Simulation summary

fluorite CdF2 (Fm-3m), (111)-oriented surface, 15.9 Å film by DFT-PBE → specific surface energy 0.32 J m-2
CoRuGeSi, (100)-oriented slab, about 14 Å thick (on the ordered crystal's own axes), with Pb for the outermost Ge by DFT-PBEsol → calculated band gap Eg 0.00 eV
GeBi2Te4, neutral Bi vacancy (site 1 of 2) in a sheet, under +1% of biaxial strain in its plane, 28-atom cell, from the pure elements by DFT-PBE (remark: doubtful: it includes the strain energy of another functional's geometry) → formation enthalpy 1.34 eV
Al3AsSb2 (Cm), neutral missing Al atom (next to 1 As and 3 Sb), 30-atom cell by DFT-PBE → calculated gap between the highest occupied and lowest unoccupied levels 0.000 eV
4H-Ge (P63/mmc) by DFT-PBEsol → mean atomic volume 23.5 Å³ per atom [observed: Ge (Fd-3m): volume 22.63 Å³/atom (298 K, diffraction)]
MgSiO3 (C2/m), (100)-oriented surface, 18.8 Å film by DFT-PBEsol → conduction band minimum below the vacuum level 3.48 eV
Ge2PBr (Pmn21) by rev-vdW-DF2 → calculated band gap Eg 1.07 eV
Ti2ZrGeO8 (Pm) by DFT-r2SCAN → mean atomic volume 17.2 Å³ per atom
Mo3Ge2Si4 (C2/m) by DFT-PBE → unit cell dimension a 12.63 Å, unit-cell parameter b 3.258 Å, unit cell dimension c 7.999 Å, density 7.109 g cm⁻³, ⟨dNN⟩ 2.608 Å, lattice angle β of the conventional cell 129.3 degrees
SnPbSTe (R3m), (11-20)-oriented surface, 8.6 Å film by DFT-PBEsol → ionization energy 4.53 eV
rock salt PbS, neutral missing S atom, 32-atom cell by DFT-PBE → mean radial shift ⟨Δr⟩ of the defect's first neighbours (negative if inward) -0.051 Å, largest host-atom relaxation distance 0.051 Å
Co (Fm-3m), (111) surface, 15.9 Å film by DFT-PBEsol (remark: doubtful) → specific surface energy 3.08 J m-2 [observed: Co (Fm-3m): mean surface energy 2.282 J/m² (high temperature, near melting point)]